Simulation summary

formula & space group & case & theory & result & expt. \\
\hline
In2AsSb & P3m1 & - & DFT-HSE06 & calculated band gap 0.00 eV & InAs0.50Sb0.50 (alloy, zinc blende, F-43m): band gap = 0.11 eV (film, 5 K, magneto-infrared transmission) \\
Sc$_{3}$Ga$_{2}$AlN$_{6}$ & P3m1 & -1.5% biaxial strain in the (0001) plane & DFT-PBE & volume 12.8 Å³ per atom & - \\
ZrSeTe & - & freestanding sheet & DFT-PBEsol & density of states within about 0.2 eV of the Fermi level 0.277 states/eV per atom & - \\
ordered Sn$_{0.2}$Si$_{0.8}$ & C2/m & - & DFT-PBEsol & shear modulus (Hill average) 49.63 GPa; Young's modulus (Hill average) 123.1 GPa; Poisson's ratio (Hill average) 0.240; Vickers hardness (empirical estimate) 7.495 GPa; longitudinal speed of sound in a polycrystal 6.522 km/s & - \\